{"compound": "CrMoS4", "space_group": "P-6m2", "method": "SevenNet-0+D3(BJ) (machine-learned potential)", "B0 [GPa]": 82}
{"compound": "Be3ZnO4", "space_group": "I-42m", "method": "MACE-MPA-0 (machine-learned potential)", "B0 [GPa]": 180}
{"compound": "cubic TiBaO3", "system": "Pm-3m starting model", "method": "MACE-MPA-0 (machine-learned potential)", "B0 [GPa]": 172, "experiment": "bulk modulus = 200 GPa (cubic perovskite)"}
{"compound": "MoTi", "space_group": "Cmmm", "method": "DFT-PBEsol", "B0 [GPa]": 190}
{"compound": "MgLiH2", "space_group": "P4/mmm", "system": "at 10 gigapascals", "method": "DFT-PBEsol", "B0 [GPa]": 68}
{"compound": "rock-salt GeSe", "space_group": "Fm-3m", "method": "SevenNet-0 (machine-learned potential)", "B0 [GPa]": 63, "experiment": "GeSe (Pnma): bulk modulus = 37.9 GPa"}
{"compound": "Al3PAsSb", "space_group": "Cm", "method": "PET-MAD-S 1.6+D3(BJ) (machine-learned potential)", "B0 [GPa]": 66}
{"compound": "W2Al", "space_group": "P42/mnm", "method": "DFT-PBE", "B0 [GPa]": 235}
{"compound": "AuAgSr2Sb2", "space_group": "P-6m2", "method": "PET-OMat-S (machine-learned potential)", "B0 [GPa]": 45}
{"compound": "TiVGe2", "space_group": "Immm", "method": "PET-OMat-S (machine-learned potential)", "B0 [GPa]": 128}
{"compound": "ZnSrOTe", "space_group": "Cmcm", "method": "SevenNet-l3i5 (machine-learned potential)", "B0 [GPa]": 47}
{"compound": "ScInN2", "space_group": "P4/mmm", "method": "DFT-PBEsol", "B0 [GPa]": 194}
{"compound": "Ge3C", "space_group": "P3m1", "method": "DFT-PBEsol", "B0 [GPa]": 94}
{"compound": "δ′-NbN", "method": "PET-MAD-S 1.6 (machine-learned potential)", "B0 [GPa]": 238, "experiment": "NbN (hexagonal epsilon-NbN, P63/mmc): bulk modulus = 360 GPa (powder, synchrotron XRD in diamond-anvil cell)"}
{"compound": "NiO2", "space_group": "Fd-3m", "method": "PET-OMat-S+D3(BJ) (machine-learned potential)", "B0 [GPa]": 94}
{"compound": "Zn2Hg3S3Se2", "space_group": "Cm", "method": "Stillinger-Weber (force field)", "B0 [GPa]": 66}
{"compound": "Sn5Ge7Si4", "space_group": "P3m1", "method": "PET-OMAD-S (machine-learned potential)", "B0 [GPa]": 58}
{"compound": "Pd", "space_group": "Fm-3m", "method": "GFN1-xTB (tight binding)", "B0 [GPa]": 149, "experiment": "bulk modulus = 176 GPa (cast)"}
{"compound": "2H-GaAs", "method": "SevenNet-l3i5+D3(BJ) (machine-learned potential)", "B0 [GPa]": 63, "experiment": "GaAs (cubic, F-43m): bulk modulus = 75 GPa"}
{"compound": "Hg5S4Se", "space_group": "R3m", "method": "PET-OMAD-S (machine-learned potential)", "B0 [GPa]": 56}
{"compound": "Pt2CoNiSi8", "space_group": "R3m", "method": "SevenNet-l3i5 (machine-learned potential)", "B0 [GPa]": 156}
{"compound": "Sc4GaN5", "space_group": "R-3m", "method": "DFT-PBE", "B0 [GPa]": 199}
{"compound": "In3As2Sb", "space_group": "Imm2", "method": "DFT-PBEsol", "B0 [GPa]": 51}
{"compound": "Sn4Se3S", "space_group": "Pm-3m", "system": "on the lattice of Pb4Se3S", "method": "DFT-PBE", "B0 [GPa]": 35}